When HgBeTe₂ (102) in #122 is calculated with r²SCAN+rVV10, the E_vac − E_VBM is 5.36 eV. We ran r2SCAN meta-GGA on Pt₅Si₃ in #69 and found that its bulk modulus is 203 GPa. When Ba3TeO6 in P21/c is calculated with r2SCAN meta-GGA, the bulk modulus is 89 GPa. We ran r2SCAN meta-GGA on V3B4 in P42/nmc and found that its mass per unit volume is 5.52 g cm⁻³, its energy relative to competing phases is -8 meV per atom, its cohesion energy is 6.42 eV/atom and its electronic DOS g(EF) is 0.31 per eV per atom. When V3B4 (Cr3B4 type, Immm) is measured, the density is 5.35 g/cm³. We ran DFT (PBEsol) on L12 MnPt3 in Pm-3m and found that its mean current spin polarization ⟨P⟩ (e-ph scattering only) is 50 %, its highest spin polarisation of the phonon-limited conductivity along any direction is 50 %, its magnitude of the mean spin polarization P of the phonon-limited conductivity is 50 % and its phonon-limited electrical resistivity at 300 K in the lowest-resistivity direction is 7.65 μΩ cm. We ran r²SCAN, for the best-conducting or the mean polarisation on CaTi₃N₄ in #194 and found that its lowest plasmon resonance energy (max-conductivity or avg. polarization) is 1.86 eV. When SrZrTeO₆ in #149 is calculated with HSE06 hybrid DFT, the calculated minimum direct energy gap is 4.72 eV, the mass per unit volume is 5.00 g cm⁻³ and the energy relative to competing phases is 15 meV per atom. When Sr₂LuTaS₆ in #14 is calculated with r²SCAN with the gap of HSE06, with independent particles, the imaginary part of the film's refractive index at 193 nm is 1.36 and the thin-film refractive index (n) at λ = 193 nm is 2.36. When Sc₂MgB₆ in #166 is calculated with r2SCAN meta-GGA, the electrical resistivity of a square nanowire 8 nm wide at 300 K (r2SCAN, with any SOC correction) is 26.7 μΩ cm, the Drude relaxation time at 300 K (r2SCAN, with any spin-orbit correction) is 16.6 fs, the phonon contribution to the resistivity at 77 K from Ziman's formula with the r2SCAN functional and any spin-orbit coupling (SOC) correction is 0.64 μΩ cm, the unscreened plasma frequency (r2SCAN, spin-orbit corrected where applicable) is 3.78 eV, the relative temperature coefficient of the electron-phonon resistivity, d(ln ρ)/dT, at 300 K is 0.547 % per K and the r2SCAN electrical resistivity anisotropy ratio (max/min, including any SOC correction) is 2.17. When HgNiMn₂O₆ in #12 is calculated with r²SCAN+U, the shear modulus μ is 31 GPa and the Young's modulus (Y) is 82 GPa. When LiAlGe₂Si₅As₂ in #156 is calculated with HSE06 hybrid DFT, the calculated band-gap energy is 0.00 eV. We ran r2SCAN meta-GGA on V₃OsN in #221 and found that its volume-normalized absorption cross-section of a small spherical particle in water, averaged over λ = 400–700 nm is 10.3 μm² per μm³. When ZnSe is calculated with r2SCAN meta-GGA, the shear modulus μ is 30 GPa and the Young's modulus (Y) is 78 GPa. Measurements on it find a shear modulus of 29.1 GPa and a Young's modulus of 70 GPa (CVD material). We ran r2SCAN meta-GGA on Y₃SnSe₂ in #15 and found that its formation energy from the elements is -1.68 eV/atom. When Mg₂Pt in #180 is calculated with r2SCAN meta-GGA, the formation energy from the elements is -0.64 eV/atom. Measurements on Mg2Pt (I4/mcm) find a formation enthalpy of -195.6 kJ/mol (powder, 298 K, solution calorimetry in tin). We ran r²SCAN+rVV10 on Li₂BeSnTe₄ in #6 and found that its mass per unit volume is 4.97 g cm⁻³, its energy relative to competing phases is 100 meV per atom, its cohesion energy is 3.11 eV/atom and its electronic DOS g(EF) is 0.30 per eV per atom. We ran r²SCAN+rVV10 on TiO(NO₃)₂ in #11 and found that its net magnetization is 0.00 μ_B/atom. When Ac₂BiO₂ (112) in #64 is calculated with r²SCAN+rVV10, the surface formation energy is 0.93 J/m². When BeAlB in F-43m (temperature: 300, grain: 1) is calculated with Boltzmann equation in r²SCAN (remark: without scattering by electrons), the Tr(κL)/3 at 300 K from DFT (r2SCAN) and the Boltzmann transport equation is 29.23 W/(m K), the worst-direction phonon thermal conductivity kph at 300 K (Boltzmann transport, r2SCAN) is 29.23 W/(m K), the lattice thermal conductivity anisotropy ratio κ_max/κ_min at 300 K (BTE, r2SCAN) is 1.00 and the r2SCAN-BTE mean phonon thermal conductivity κph at 300 K with 1 nm grains is 1.92 W/(m K). When Ge₃P₅ (001) in #12 is calculated with r2SCAN meta-GGA, the surface formation energy is 0.03 J/m². We ran Boltzmann equation in r²SCAN+rVV10 on KAsS2 in C2/c (temperature: 300) and found that its Tr(κL)/3 at 300 K from DFT (r2SCAN) and the Boltzmann transport equation is 0.53 W/(m K), its worst-direction phonon thermal conductivity kph at 300 K (Boltzmann transport, r2SCAN) is 0.40 W/(m K), its lattice thermal conductivity anisotropy ratio κ_max/κ_min at 300 K (BTE, r2SCAN) is 1.48, its mean phonon Γ/ω (r2SCAN+vdW, 300 K) is 5.5 % and its relative coherence contribution to the lattice thermal conductivity at 300 K (dispersion-corrected r2SCAN) is 52 %. We ran r2SCAN meta-GGA on Ni₃SiH in #167 and found that its mass per unit volume is 7.70 g cm⁻³, its energy relative to competing phases is 46 meV per atom, its cohesion energy is 4.50 eV/atom and its electronic DOS g(EF) is 0.67 per eV per atom. When Tl₂Ca₂Pb₂Mg₃Ge₄S₁₆ in #122 is calculated with HSE06 hybrid DFT, the volume per atom is 24.2 Å³/atom. When La₃BiThO₄Te in #129 is calculated with HSE06 hybrid DFT, the net magnetization is 0.00 μ_B/atom. We ran HSE06 hybrid DFT on In₅Ta₅O₄(CN₂)F₂₀ in #8 and found that its ε∞ is 2.64, its lowest zone-center optical phonon frequency is 13 cm-1 and its frequency of the highest optical mode at the Γ point (LO–TO splitting included) is 2276 cm-1. When WMo₂Tc in #225 is calculated with r2SCAN meta-GGA, the bulk modulus is 295 GPa. When InGe₂Te in #164 is calculated with r²SCAN+rVV10, the shear modulus μ is 23 GPa and the Young's modulus (Y) is 56 GPa. When Ca₆CBi₂ in #164 is calculated with r2SCAN meta-GGA (remark: without scattering by electrons), the r2SCAN phonon thermal conductivity in the a direction at 300 K from Boltzmann transport theory is 1.31 W/(m K), the lattice thermal conductivity along the b axis at 300 K (BTE, r2SCAN) is 1.31 W/(m K), the κL along c at 300 K (r2SCAN-BTE) is 2.42 W/(m K), the average lattice thermal conductivity κL at 300 K without isotope scattering (Boltzmann transport equation, r2SCAN) is 1.70 W/(m K) and the r2SCAN Boltzmann-transport lattice thermal conductivity κl along the best-conducting direction at 300 K is 2.42 W/(m K). We ran Meep, on r²SCAN with the gap of HSE06 on AcN in #160 and found that its wire-grid polarizer extinction ratio at 193 nm is 36.8 dB and its WGP transmittance at 193 nm is 23 %. When MgInAlS₄ in #74 is calculated with r²SCAN+rVV10, the volume per atom is 20.2 Å³/atom. When the (10-1) surface of CsTl3Sn4S6 in P21 is calculated with r2SCAN meta-GGA (remark: perhaps lowered by a distortion), the surface formation energy is 0.22 J/m². When Cu(CO₂)(BF₄) in #5 is calculated with BSE on r²SCAN, the linear dichroism at the O 1s absorption edge is 8.89 Mb and the BSE core-exciton binding energy of the first O K-edge peak is 5.0 eV.